Task: estimate the HSE06@PBE result for a two-dimensional structure of BiInSe3 (biaxially strained in plane by +1.6%).
Answer: theoretical smallest valence-to-conduction band gap at the same k-point 1.835 eV

Q: What does DFT (r2SCAN) give for RuFe5Pt2 in Cmmm (remark: doubtful: it includes the strain energy of another functional's geometry)?
A: The formation energy from the elements is -0.09 eV/atom.

Task: estimate the DFT-PBE result for rhombohedral KYS2 in R-3m (ε_[1-100] = -1.5%, uniaxial).
Answer: ε(0) 12.3

Q: What does DFT (r2SCAN) give for triclinic Ga8SnGeO16 in P-1 ((010) biaxial strain, ε = -2%)?
A: The electron effective mass m* is 0.28 m_e.

Task: estimate the DFT-PBE result for monoclinic Li2TaNbO6 in C2 (ε_[010] = -1%, uniaxial).
Answer: theoretical smallest valence-to-conduction band gap at the same k-point 3.899 eV

Q: What does PET-OMat-S (machine-learned potential) give for TiNbN2 in I41/amd?
A: The volume is 10.4 Å³/atom.

Q: What does DFT-PBE give for tetragonal SnF2 (tin(II) fluoride) in P41212 (ε_[100] = +1.6%, uniaxial) (remark: doubtful)?
A: The cell length c is 8.574 Å, the avg. NN distance rNN is 2.119 Å and the shortest Sn–neighbor distance in the first coordination shell is 2.119 Å.

Q: What does LAK give for cubic K3MoI6 in Fm-3m (at the lattice parameters of K3MoBr6)?
A: The hole effective mass (harmonic mean over directions) is 1.654 m_e and the highest spin moment of any atom is 2.440 Bohr magnetons.

Task: estimate the DFT (r2SCAN) result for LiVF4 in I41/a (spins ferromagnetic).
Answer: highest spin moment of any atom 1.850 Bohr magnetons

Task: estimate the DFT (LDA) result for 1T-tantalum diselenide (remark: without LO-TO splitting).
Answer: ω_max(Γ) 271 cm-1

Task: estimate the MACE-MPA-0 (machine-learned potential) result for hexagonal Pd2Ni2GeSi in P-6m2.
Answer: Hill shear modulus 44.43 GPa, Young's modulus E in the Hill approximation 122.5 GPa, stiffness matrix element C11 251.7 GPa, stiffness matrix element C12 176.5 GPa, stiffness matrix element C13 120.7 GPa and stiffness matrix element C33 204.8 GPa

Q: What does MACE-MPA-0+D3(BJ) (machine-learned potential) give for I-gold monobromide in I41/amd ((001) biaxial strain, ε = -1.5%)?
A: The total energy per atom referenced to zero strain is 0.844 meV atom⁻¹ and the mean biaxial stress (tension positive) is -0.315 GPa.

Q: What does PW91 give for tetragonal Ga2PAs in P-4m2 ((100) biaxial strain, ε = -0.5%)?
A: The hole effective mass (harmonic mean over directions) is 0.118 m_e, the total energy per atom referenced to zero strain is 0.561 meV atom⁻¹ and the mean biaxial stress (tension positive) is -0.798 GPa.

Task: estimate the DFT-PBEsol result for orthorhombic HfWSi in Ima2.
Answer: lattice constant a 5.053 Å, cell length b 6.217 Å, cell length c 6.110 Å, density 13.51 g/cc and avg. NN distance rNN 2.591 Å

Q: What does DFT-PBEsol give for hexagonal CuMgO2 in P-6m2?
A: The volume is 10.8 Å³/atom.

Task: estimate the MACE-MPA-0 (machine-learned potential) result for CaZrMoO6 in P312.
Answer: lowest zone-center optical phonon frequency (negative if imaginary) -74.63 cm-1

Task: estimate the DFT (r2SCAN) result for monoclinic InGa2Al3N6 in Cm.
Answer: theoretical smallest valence-to-conduction band gap at the same k-point 2.321 eV

Task: estimate the DFT-PBE result for tetragonal Sr2TiRuO6 in I4/m (+1% biaxial (001) strain at constant perpendicular cell length).
Answer: density of states within about 0.2 eV of the Fermi energy 0.249 states/eV per atom, near-EF spin polarization -82.29 %, highest spin moment of any atom 1.375 Bohr magnetons, total energy per atom referenced to zero strain 2.619 meV atom⁻¹ and mean biaxial stress (tension positive) 3.704 GPa

Q: What does PET-OMat-S (machine-learned potential) give for cubic TiAl (titanium aluminide) in Pm-3m (at the lattice parameters of ScAl) (remark: without LO-TO splitting)?
A: The ω_max(Γ) is 225 cm-1.

Task: estimate the optB88-vdW result for orthorhombic BAl3Sb4 in Pmm2 (1.5 GPa).
Answer: density of states within about 0.2 eV of the Fermi energy 0.288 states/eV per atom

Q: What does HSE06@PBE give for monoclinic GaAlAsP in Pm (under uniaxial strain of -4.5% in the [010] direction, other dimensions fixed)?
A: The theoretical smallest valence-to-conduction band gap at the same k-point is 1.643 eV.

Q: What does DFT-PBEsol give for orthorhombic MoAg in Cmmm ((001) biaxial strain, ε = -0.8%)?
A: The density of states within about 0.2 eV of the Fermi energy is 0.670 states/eV per atom, the ⟨vF⟩ is 5.632 10⁵ m/s, the total energy per atom referenced to zero strain is 2.521 meV atom⁻¹ and the mean biaxial stress (tension positive) is -3.127 GPa.

Q: What does r²SCAN+D3(BJ) give for monoclinic WMo3S6Se2 in Cm?
A: The volume is 18.5 Å³/atom.

Task: estimate the GW (G0W0 from LDA) result for hexagonal Na2S (sodium sulphide) in P63/mmc.
Answer: theoretical smallest valence-to-conduction band gap at the same k-point 3.227 eV

Task: estimate the DFT-PBEsol result for hexagonal boron nitride (under uniaxial strain of +1.6% in the [11-20] direction, other dimensions fixed).
Answer: electron effective mass m* 0.51 m_e

Task: estimate the MS2 result for orthorhombic ZrOHCl in Pmm2.
Answer: volume 13.9 Å³/atom

Task: estimate the DFT-PBE result for monoclinic In2GaAlN4 in Cm (ε_[100] = +2.25%, uniaxial).
Answer: hole effective mass (harmonic mean over directions) 0.261 m_e, total energy per atom referenced to zero strain 4.060 meV atom⁻¹ and uniaxial stress (tension positive) 4.377 GPa

Q: What does MACE-MPA-0 (machine-learned potential) give for θ-Al2O3 in C2/m (+1.2% uniaxial strain along [001])?
A: The volume is 9.7 Å³/atom.
Experimentally, unstrained Al2O3 (C2/m) has a volume of 9.37 Å³/atom (diffraction).

Task: estimate the DFT-PBE result for PbSiO4 in I-4m2 (remark: doubtful: the gap is so narrow that the bands may be crossed or inverted).
Answer: theoretical bandgap energy 0.09 eV

Q: What does DFT (r2SCAN) give for a sheet of In2TeSe?
A: The electron effective mass m* is 0.45 m_e.

Q: What does PBE+D3(BJ) give for hexagonal SnSSe in P63mc ((0001) biaxial strain, ε = +0.75%)?
A: The lowest zone-center optical phonon frequency (negative if imaginary) is 24.31 cm-1.

Q: What does hybrid DFT (HSE06) give for chalcopyrite copper gallium selenide in I-42d (ε_[001] = +1%, uniaxial)?
A: The theoretical bandgap energy is 1.36 eV.
In the lab, unstrained CuGaSe2 (chalcopyrite, I-42d) shows a band gap of 1.7 eV (direct).